Simulation summary

YScInN3 [I4mm], C substituting for N (next to 4 In, 1 Sc and 1 Y), 1 in 15; SevenNet-0 (machine-learned potential); ΔE_sub: 1.73 eV
CGeSi₂ [#160], (112̄0) surface plane, 6.9 Å thick layer; DFT (r2SCAN) (remark: doubtful: it includes the strain energy of another functional's geometry); E_surf: 0.73 J/m^2
As₄Si₃ [#215], neutral Si vacancy, periodic cell with 28 atoms; DFT (PBE); theoretical widest gap in the density of states around E_F: 0.392 eV; theoretical energy of the lowest unoccupied state relative to the highest occupied state: 0.392 eV
Ba₃Ca₂Mo₂O₁₂Sr [#115]; DFT (r2SCAN); mean atomic volume: 14.7 Å³/atom
2H graphite (C); rVV10; cell parameter a: 2.470 angstrom; lattice parameter c: 6.763 angstrom; density: 2.232 g cm⁻³; mean nearest-neighbour distance: 1.426 angstrom; average interlayer spacing: 3.382 angstrom [expt.: a = 2.461, c = 6.709 Å (hexagonal graphite, 293 K, average of several determinations, X-ray diffraction), density = 3.51 g/cm³ (lonsdaleite (hexagonal diamond), calculated density)]
Mg2Zn2S3Se [P3m1], Sb substituting for S (next to 1 Mg and 3 Zn), under +1.6% of biaxial strain in the (0001) plane (on the ordered crystal's own axes), 8.33% Sb; HSE03; theoretical widest gap in the density of states around E_F: 2.012 eV; theoretical energy of the lowest unoccupied state relative to the highest occupied state: 0.000 eV
C₂HfZr [#187]; DFT (PBEsol) (remark: doubtful); average DOS within approximately ±0.4 eV of the Fermi level: 0.163 states/eV per atom
KNa₂S₄Sb [#121], (001) surface plane, 3.9 Å thick layer; DFT (PBEsol); E_surf: 0.20 J/m^2
As₂Ga₂InSb [#156], (112̄0) surface plane, 8.6 Å thick layer; DFT (PBE); E_vac − E_CBM: 3.94 eV
H₄O₃Sr [#26]; revPBE+D3(BJ) (remark: doubtful); reciprocal of the direction-averaged inverse hole effective mass: 3.118 m_e
As₃Ga₂In [#8]; DFT (LDA); mean atomic volume: 24.3 Å³/atom
C₃NbTaTi [#156]; DFT (LDA) (remark: without LO-TO splitting); highest phonon wavenumber at q = 0 (without LO–TO splitting): 674 cm-1
CdMg₂O₆Zn₃ [#156]; DFT (PBE); theoretical widest gap in the density of states around E_F: 1.182 eV; theoretical energy of the lowest unoccupied state relative to the highest occupied state: 1.182 eV
β-cristobalite SiO2 [I-42d], neutral Si vacancy, under +1% of biaxial strain in the (001) plane, 24-atom cell; DFT (PBE); average outward breathing displacement of the defect's nearest neighbours: 0.116 angstrom; maximum host-atom displacement: 0.207 angstrom
ZrWS4 [P-6m2], In substituting for Zr, 1 in 4; PET-OMat-S (machine-learned potential) (remark: doubtful: it includes the strain energy of another functional's geometry); ΔE_sub: 3.98 eV
GePt₂Si [#26], (010) surface plane, 18.3 Å thick layer; AM05; theoretical VBM–CBM gap: 0.00 eV
cubic BiNa₃, Te substitutional on Bi, 1/8 substitution; PET-OMat-S+D3(BJ) (machine-learned potential); ΔE_sub: -1.20 eV
NiPdSi₂ [#31]; DFT (PBEsol); cell parameter a: 3.390 angstrom; lattice parameter b: 5.366 angstrom; lattice parameter c: 5.823 angstrom
Mo₃NbS₈ [#25]; r2SCAN+D3(BJ); cell parameter a: 3.214 angstrom; lattice parameter b: 12.16 angstrom; lattice parameter c: 5.569 angstrom
HfO₈Zr₃ [#38], neutral Zr vacancy (site 1 of 2), periodic cell with 24 atoms; DFT (PBEsol); average outward breathing displacement of the defect's nearest neighbours: 0.122 angstrom; maximum host-atom displacement: 0.253 angstrom
Hg₅Se₂Te₃ [#160], (112̄0) surface plane, 4.5 Å thick layer; DFT (PBEsol); E_surf: 0.13 J/m^2
Mg3S2Se [I-4m2], neutral O interstitial, 30-atom cell; DFT (PBEsol); maximum host-atom displacement: 0.730 angstrom
F₆HfLi₂ [#162], (112̄0) surface plane, 10.1 Å thick layer; HSE06@PBE; valence band maximum below the vacuum level: 9.42 eV
CoFeNi [#44], (100) surface plane, 3.6 Å thick layer; DFT (LDA); mean nearest-neighbour distance: 2.289 angstrom; film thickness (nucleus to nucleus): 2.277 angstrom; shortest interatomic distance d_min: 2.186 angstrom
In2PBr [Pmn21]; RPBE; reciprocal of the direction-averaged inverse hole effective mass: 0.421 m_e
HfZn₂Zr [#99]; DFT (PBE); cell parameter a: 3.064 angstrom; lattice parameter c: 7.946 angstrom; density: 8.912 g cm⁻³; mean nearest-neighbour distance: 2.825 angstrom; shortest interatomic distance d_min: 2.673 angstrom
LaNbO₄ [#88]; DFT (PBE); mean atomic volume: 14.5 Å³/atom [expt.: LaNbO4 (C2/c): volume = 13.85 Å³/atom (diffraction)]
SSe₃W₂ [#10]; HSE06@PBE; theoretical VBM–CBM gap: 1.24 eV
AlB2-type B₂Y, Zr substitutional on Y, 1/8 substitution; optB86b-vdW; average DOS within approximately ±0.4 eV of the Fermi level: 0.312 states/eV per atom
PdAu [R-3m], (11-20) surface, 9.9 Å film; EAM (force field); E_surf: 1.43 J/m^2
Ge₂HfO₈Zr [#82], neutral interstitial Li atom, periodic cell with 24 atoms; DFT (r2SCAN); maximum host-atom displacement: 0.173 angstrom
Ge₂MoSi₂W [#99], (110) surface plane, 4.6 Å thick layer; DFT (r2SCAN); theoretical VBM–CBM gap: 0.00 eV